According to PET-OMat-S (machine-learned potential), Na4ScNbN4 in P2/m, No. 10 has a maximum zone-centre vibrational frequency of the computational cell of 595.6 cm^-1.
At the SevenNet-l3i5 (machine-learned potential) level, half-Heusler YPtSb shows a volume of 24.2 Å^3/atom. Experiment gives it a volume of 23.05 Å³/atom (diffraction).
At the SevenNet-0+D3(BJ) (machine-learned potential) level, Sb8Se3S9 in Pm shows a Voigt–Reuss–Hill shear modulus of 13.22 GPa, a VRH Young's modulus of 34.61 GPa, a maximum zone-centre vibrational frequency of the computational cell of 279.8 cm^-1, a ΔH_mix relative to Sb2Se3 (Pnma) and Sb2S3 (Pnma) of 1.820 meV atom⁻¹ and a VRH Poisson's ratio of 0.309.
According to r2SCAN, fcc Yb has a cell parameter a of 5.373 Å, a density of 7.410 g/cm3, a mean nearest-neighbour (NN) spacing of 3.799 Å and a smallest interatomic separation of 3.799 Å. Measurements on it find a = 5.46 Å (fcc, 298 K) and a density of 6.96 g/cm³ (293 K).
According to HSE06@PBE, a (100)-oriented surface of GeSi3 in Pmn21, No. 31 (5.8 Å film with H-terminated surfaces) has a theoretical direct gap E_g,dir of 2.143 eV.
At the RPBE level, an atomically thin sheet of Bi2GaSbS6 (remark: doubtful) shows an electron affinity (EA) of 4.83 eV.
According to HSE06@PBE, a (110)-cut slab of MgTe (~12 Å thick, outermost Te replaced by S) has a theoretical direct gap E_g,dir of 1.415 eV.
According to RPBE, a neutral O-site vacancy (site 2 of 4) in Hf4SnGeSi2O16 in P-4m2, No. 115 (24 atoms per supercell, pure elements as reference) (remark: doubtful: it includes the strain energy of another functional's geometry) has a formation enthalpy of 2.49 eV.
According to PBE+D3(BJ), a neutral N vacancy in AlBNP in R3m (28-atom cell) has a total spin moment per cell of 0.996 μB and a largest on-site spin moment of 0.153 μB.
According to HSE06, a neutral S-site vacancy in a sheet of MoS2 (with +1.2% equibiaxial in-plane strain applied to a 36-atom cell) has an electron affinity (EA) of 4.61 eV.
At the SevenNet-l3i5+D3(BJ) (machine-learned potential) level, Hf2PS2Cl in Pm, No. 6 shows a Voigt–Reuss–Hill shear modulus of 19.99 GPa and a VRH Young's modulus of 50.87 GPa.
According to PBE, CoCuAs4 in P-1, No. 2 has a formation energy per atom of -0.07 eV atom⁻¹.